First-principles data

We ran GGA-PBEsol on Hf2ZrN4 (C2/m) and found that its volume per atom is 13.1 Å³/atom.
We ran BLYP on ScO2 (C2/m) (+3% strain along the [100] axis, no transverse cell relaxation) and found that its lowest zone-center optical phonon frequency (negative if imaginary) is 182.0 cm^-1.
We ran r2SCAN+D4 on SrThCl6 (R-3) (strained +0.75% in shear between [11-20] and [0001]) (remark: without LO-TO splitting) and found that its top zone-centre optical mode is 304 cm^-1.
When SrPt2Cd3 (P6/mmm) is calculated with SevenNet-l3i5 (machine-learned potential), the lowest zone-center optical phonon frequency (negative if imaginary) is 26.29 cm^-1.
When Al2GeO5 (Cmcm) is calculated with PBEsol+U, the hole effective mass (harmonic mean over directions) is 2.153 m₀.
When MgGa2Te2Se2 (C2) is calculated with GGA-PBEsol, the D_calc is 4.852 g/cm³, the mean nearest-neighbor separation is 2.511 Å, the lattice parameter a is 8.280 Å, the cell length b is 11.11 Å, the lattice parameter c is 5.871 Å and the ∠(a, c) of the conventional cell is 133.0 deg.
We ran PBEsol+DMFT on Hf2PdN (R-3m) and found that its largest screened d-shell local moment in the paramagnetic phase is 0.022 Bohr magnetons, its maximum instantaneous local moment of a d shell is 0.798 Bohr magnetons and its m*/m_band is 1.008.
When ordered Mg0.5Zn0.5Se0.75Te0.25 (R3m) is calculated with HSE06, the formation energy per atom is -1.06 eV per atom.
We ran HSE06 on Sc2TeS (R-3m) and found that its volume per atom is 21.0 Å³/atom.
We ran r²SCAN on FePSe (Pmn21) and found that its calculated VBM–CBM gap is 0.00 eV.
When ordered Mg0.4Cd0.2Zn0.4O (R3m) is calculated with GGA-PBEsol, the bulk elastic modulus is 123 GPa.
We ran HSE06 on ordered AgCl0.75Br0.25 (I-42m) (+1.5% uniaxial deformation along [001]) and found that its calculated VBM–CBM gap is 2.63 eV.
When Li2NaAuO (P4/mmm) is calculated with GGA-PBEsol, the calculated smallest valence-to-conduction band gap at the same k-point is 1.198 eV.
When LaRuSi (P4/nmm) is calculated with GGA-PBEsol, the electronic DOS in a window of about ±0.4 eV centered on the Fermi energy is 0.690 states/eV per atom and the largest normal-mode wavenumber at the simulation cell's Brillouin-zone center is 359.1 cm^-1.
When HfSnSe2Te2 (P-3m1) (-2.4% uniaxial deformation along [0001]) is calculated with r2SCAN+D3(BJ), the volume per atom is 27.8 Å³/atom.
In the lab, MgMoO4 (C2/m) shows a volume of 13.23 Å³/atom (293 K, diffraction). When wolframite-type MgMoO4 is calculated with r2SCAN+rVV10, the volume per atom is 10.8 Å³/atom.
In experiments on unstrained PbS (Fm-3m), the band gap is 0.42 eV (300 K). When galena (PbS) (Fm-3m) ((111) biaxial strain, ε = +2%) is calculated with r2SCAN0, the calculated VBM–CBM gap is 1.43 eV.
We ran PET-MAD-S 1.6+D3(BJ) (machine-learned potential) on Bi3ScSe3Te3 (R3m) and found that its second-order elastic constant C44 is 17.98 GPa and its ν (Hill average) is 0.263.
When MgRuO4 (Pnc2) is calculated with SevenNet-0 (machine-learned potential), the lowest zone-center optical phonon frequency (negative if imaginary) is 127.1 cm^-1.
We ran vdW-DF-cx on MoRu2Ni (P-6m2) (at 6 GPa) and found that its electronic DOS in a window of about ±0.2 eV centered on the Fermi energy is 1.296 states/eV per atom and its average band velocity magnitude at EF is 3.144 10⁵ m/s.
When TiSi2C3 (P3m1) is calculated with TM (remark: doubtful), the electron band mass is 0.84 m₀.
In the lab, MgZnO2 (alloy, P63mc) shows a band gap of 4.5 eV (film). We ran HSE06 on MgZnO2 (P-4m2) and found that its calculated smallest valence-to-conduction band gap at the same k-point is 3.684 eV.
When ordered In0.4Al0.6As0.4Sb0.6 (R3m) ((0001) biaxial strain, ε = -1.5%) is calculated with HSE06, the calculated VBM–CBM gap is 1.01 eV.
We ran SevenNet-0 (machine-learned potential) on Cr3Al (Fm-3m) and found that its volume per atom is 12.2 Å³/atom.
When Ca3Ag2Zn (P2/m) is calculated with r²SCAN, the lattice parameter a is 5.193 Å, the cell length b is 3.641 Å, the lattice parameter c is 8.284 Å, the D_calc is 4.476 g/cm³, the mean nearest-neighbor separation is 3.170 Å and the Ca–neighbour distance averaged over the 8 closest atoms is 3.183 Å.
We ran rev-vdW-DF2 on Sb2S2Se (R-3m) (at 2 GPa) and found that its lowest zone-center optical phonon frequency (negative if imaginary) is 61.37 cm^-1.
When In2PTe (P4/mmm) is calculated with r²SCAN, the electronic DOS in a window of about ±0.4 eV centered on the Fermi energy is 0.253 states/eV per atom.
We ran LAK on LaHfNi2Ge2 (P-3m1) and found that its volume per atom is 18.9 Å³/atom.
When Ga2Al4P3Bi3 (P-4m2) is calculated with r²SCAN, the calculated smallest valence-to-conduction band gap at the same k-point is 0.248 eV.
When Ta2SnVS8 (Pmm2) is calculated with r2SCAN+D3(BJ), the electronic DOS in a window of about ±0.4 eV centered on the Fermi energy is 0.294 states/eV per atom, the spin polarization near the Fermi level is -23.84 % and the highest spin moment of any atom is 1.451 Bohr magnetons.
Measurements on KTlCl4 (I41/a) find a volume of 30.33 Å³/atom (diffraction). When KTlCl4 (I41/a) is calculated with PET-MAD-S 1.6 (machine-learned potential), the volume per atom is 30.8 Å³/atom.
We ran MACE-MPA-0 (machine-learned potential) on Cu3P2 (P-4m2) and found that its volume per atom is 14.3 Å³/atom.